Simulation summary

According to GGA-PBE, Fe2CoIn (space group P4/mmm) has a formation energy from the elements of 0.17 eV atom⁻¹.
According to PET-OMat-S (machine-learned potential), Mg4As2S (space group P3m1) (P3m1 order with 25% unlike pairs) has a volume per atom of 27.1 Å3/atom.
At the PBE+D3(BJ) level, W2MoReS8 (space group Pm) shows a formation energy from the elements of -0.76 eV atom⁻¹.
At the PBEsol+D3(BJ) level, In2Ga3Al3N8 (space group Pm) (remark: doubtful: it includes the strain energy of another functional's geometry) shows a formation energy from the elements of -0.74 eV atom⁻¹.
According to GGA-PBE, Nd6Ni13Al4 (space group Im-3m) has a volume per atom of 16.7 Å3/atom.
According to RPBE, BaSnHfTiO6 (space group F-43m) has a volume per atom of 13.9 Å3/atom.
According to GGA-PBE, Ga2NP (space group P3m1) has a formation energy from the elements of -0.18 eV atom⁻¹.
At the GGA-PBEsol level, BiAsO4 (space group I41/a) shows an electron band mass of 0.58 m₀.
At the HSE06@PBE level, Ba2CdB6O12 (space group R-3) shows a theoretical energy band gap of 6.01 eV. Experimentally, it has a band gap of 4.59 eV (powder, UV-vis-NIR diffuse reflectance).
According to Stillinger-Weber (force field), ZnHgSSe (space group Pmm2) ((001) in-plane biaxial strain of -1.5%) has a volume per atom of 23.6 Å3/atom.
According to MS2, Ge3Si5C4 (space group Pm) (at 15 GPa) has a density of states N(E) averaged over approximately EF ± 0.4 eV of 0.158 states/eV per atom.
At the MS2 level, NaCd (space group Pmmn) shows a density of states N(E) averaged over approximately EF ± 0.2 eV of 0.380 states/eV per atom.